formula	symmetry	system	theory	remark	cell volume per atom [Å³ per atom]	lab value
Cr3C2	Cmcm	+1% biaxial strain in the (001) plane	PBEsol	-	8.8	unstrained Cr3C2 (Pnma): volume 8.98 Å³/atom (diffraction)
AlNa2H5	P4/mmm	under biaxial strain of +1.2% in the (110) plane	SevenNet-0 (machine-learned potential)	-	12.1	-
NbTaO5	P4/nmm	-	LDA	-	13.6	-
NbHf2S5Te	Cm	-1.5% uniaxial strain parallel to [100]	rev-vdW-DF2	-	22.2	-
Sc8ZrN6	R-3	-	r²SCAN	-	14.2	-
AgMoZr2	P4/mmm	-	PBEsol	-	18.7	-
Mo3Ir	Pm-3n	-	PBEsol	-	15.1	-
Ta2SrO6	C2/m	under biaxial strain of +1% in the (100) plane	r²SCAN	-	15.0	unstrained Ta2SrO6 (Pnma): volume 13.12 Å³/atom (diffraction)
Mg6Zn4CdSi	Cmmm	-	r²SCAN	-	18.1	-
Cu4RuNb	F-43m	-	PET-OMat-S (machine-learned potential)	-	13.0	-
BiCa3O6	R-3	-	SevenNet-l3i5 (machine-learned potential)	-	15.3	-
AlGa2P3	Cm	Cm atomic arrangement with 50% mixed pairs	PET-OMat-S (machine-learned potential)	-	20.9	-
TaNb5C6	R32	-1% biaxial strain in the (0001) plane	PET-MAD-S 1.6 (machine-learned potential)	-	12.9	-
Sn2Si4GeC	Pm	at 3 gigapascals	r²SCAN	-	20.2	-
HfMn3Li8	P3m1	-	MACE-MPA-0 (machine-learned potential)	not the ground state	15.9	-
InGa3AsBi3	Amm2	-	BEEF-vdW	-	33.5	-